Computed values

Calculations on a PdNiGe2(100) slab (Pmn2_1, #31) (3.5 Å thick) with GGA-PBEsol yield a workfunction of 4.9 eV. With GGA-PBEsol, we obtain for Ir2Cu (I4/mcm, #140) a cell volume per atom of 13 A^3/atom. Calculations on a neutral arsenic-site vacancy (V_{As}) in nickeline (nickel arsenide) (supercell of 32 atoms, under nickel-rich conditions) with r²SCAN (remark: doubtful: it includes the strain energy of another functional's geometry) yield a defect formation enthalpy ΔHf of 0.9 eV. With MACE-MPA-0 (machine-learned potential), we obtain for an Al2GeSiO7(010) slab (Cm, #8) (3.9 Å thick) a surface energy of 2.1 J/m^2. Calculations on CSi3 (R3m, #160) with GGA-PBEsol yield an a of 3.298 Å, a c lattice constant of 18.07 Å, a crystallographic density Dx of 2.817 g/cm³, a mean nearest-neighbour distance of 2.015 Å and a minimum nearest-neighbour distance of 1.909 Å. Calculations on a neutral selenium-site vacancy (V_{Se}) in 2H-molybdenum diselenide (simulation box of 24 atoms) with PBE+D3(BJ) yield an average nearest-neighbor outward relaxation at the defect site of -0.046 Å and a largest atomic shift in the host crystal of 0.055 Å. With GGA-PBEsol, we obtain for substitutional tin on the antimony site (Sn_{Sb}) in a sheet of MnBiSbTe4 (substitution level 1/4) a total magnetization of the cell of 19 Bohr magnetons and a maximum site-projected spin moment of 4.096 Bohr magnetons. Calculations on a NiCu2Al3(10-10) slab (P-3m1, #164) (10.7 Å thick) with GGA-PBE yield a workfunction of 4.5 eV. With PBE+D3(BJ), we obtain for a neutral tellurium-site vacancy (V_{Te}) (next to 3 Ga) in ordered In0.75Ga0.25Te0.5Se0.5 (P3m1, #156) (pure-element reservoirs, 32-atom supercell) a defect formation enthalpy ΔHf of 2.6 eV. With GGA-PBE, we obtain for the (010) surface of Au2O3 (Fdd2) (12.8 Å film) an ionization potential of 6.3 eV. Calculations on a 2D form of LaBiO2I2 (P4mm, #99) (N = 2 layers) with r2SCAN+rVV10 yield a cleavage energy Ecl of 0.3 J/m^2. Calculations on a PdAuSn8(010) slab (C222, #21) (11.5 Å thick) with revPBE (remark: doubtful: it includes the strain energy of another functional's geometry) yield a surface energy of 0.4 J/m^2. Calculations on the (101) surface of Ta2Si (I4/mcm) (5.8 Å film) with GGA-PBE (remark: doubtful: it includes the strain energy of another functional's geometry) yield a surface energy of 2.7 J/m^2. With PBE+D3(BJ), we obtain for a 2D form of MoSTe (Cm, #8) (N = 2 layers) an ionization potential of 4.9 eV. Calculations on a neutral silicon-site vacancy (V_{Si}) (site 1 of 2) in GeSi2N4 (P2_1/m, #11) (pure-element reservoirs, 28-atom supercell) with SCAN (remark: doubtful: it includes the strain energy of another functional's geometry) yield a defect formation enthalpy ΔHf of 11.7 eV. Calculations on a (11-20)-cut slab of MgLu (approximately 10 Å thick) with LDA yield a density of states within about 0.2 eV of the Fermi energy of 1.418 states/eV per atom. With GGA-PBEsol, we obtain for a CsKPtCl3Br3(11-20) slab (R3m, #160) (11.2 Å thick) (remark: doubtful: it includes the strain energy of another functional's geometry) a surface energy of 0.1 J/m^2. With PET-OMat-S+D3(BJ) (machine-learned potential), we obtain for ordered BiSbS1.5Te1.5 (Cm, #8) a cell volume per atom of 29 A^3/atom. With WC, we obtain for the (10-10) surface of wurtzite ZnTe (P63mc) (3.8 Å film) an EA of 3.2 eV. In experiments on ZnTe (F-43m), the electron affinity is 3.53 eV. Calculations on a neutral zinc-site vacancy (V_{Zn}) (12-fold site) in SrZn13 (Fm-3c, #226) (simulation box of 28 atoms) with GGA-PBEsol yield an average nearest-neighbor outward relaxation at the defect site of -0.075 Å and a largest atomic shift in the host crystal of 0.082 Å. With GGA-PBEsol, we obtain for LiSbTe2 (P-3m1, #164) a hole eff. mass (directional harmonic avg.) of 0.271 m₀, an arithmetic mean of the Voigt and Reuss shear moduli of 21.27 GPa, a polycrystalline Young's modulus (Hill) of 53.04 GPa, an elastic tensor component C11 of 67.80 GPa and an elastic tensor component C12 of 24.30 GPa. With GGA-PBE, we obtain for ordered HfSnTe1.5S0.5Se2 (P1, #1) a cell volume per atom of 37 A^3/atom. Calculations on a rutile titanium dioxide(001) slab (P4_2/mnm, #136) (5.9 Å thick) with GGA-PBE yield an ionization potential of 6.9 eV. Experimentally, the (001) surface of TiO2 (P42/mnm) has an ionisation energy of 7.57 eV (single crystal, (001) face, UPS work function plus XPS valence-band edge). With GGA-PBE, we obtain for Zn substituting for Ga in Cu2ScGaO4 (P-3m1) (1 in 4) an a of 3.156 Å, a c lattice constant of 11.49 Å, a mean dopant-site bond length (CN = 6) of 2.150 Å and a change in cell volume per atom of 0.789 %. With GGA-PBEsol, we obtain for a B2 PdAl(110) slab (10.9 Å thick) a workfunction of 4.9 eV. Calculations on a (110) film of InAs (about 9 Å thick) with HSE06@PBE yield a computed energy gap of 1.4 eV. With PET-OMat-S (machine-learned potential), we obtain for fcc lithium a cell volume per atom of 20 A^3/atom. Experiment gives it a volume of 21.35 Å³/atom (diffraction). With GGA-PBE, we obtain for NbRu2Al (P4/mmm, #123) a density of states within about 0.2 eV of the Fermi energy of 0.310 states/eV per atom. With r2SCAN+D3(BJ), we obtain for Tl6Al4Ga2S3Se9 (Cm) a cell volume per atom of 27 A^3/atom. With MACE-MPA-0 (machine-learned potential), we obtain for TiNbAlC (P-6m2, #187) a lowest zone-center optical phonon frequency (negative if imaginary) of 78.70 1/cm. Calculations on an alpha-quartz silica(0001) slab (P3_221, #154) (5.4 Å thick) with MACE-MPA-0 (machine-learned potential) yield a surface energy of 2.2 J/m^2. When SiO2 (quartz, P3121) is measured, the mean surface energy is 0.78 J/m² (powder). With MACE-MPA-0+D3(BJ) (machine-learned potential), we obtain for ordered In0.5Al1.5O3 (R3, #146) an elastic tensor component C44 of 106.2 GPa, a highest Γ-point phonon frequency of the simulation cell of 713.3 1/cm, a Poisson's ratio (Voigt–Reuss–Hill average) of 0.271, a longitudinal sound speed in the polycrystalline material of 8.470 km/s, a polycrystalline transverse sound velocity of 4.750 km/s and an elastic-constant Debye temperature TD of 742.6 K.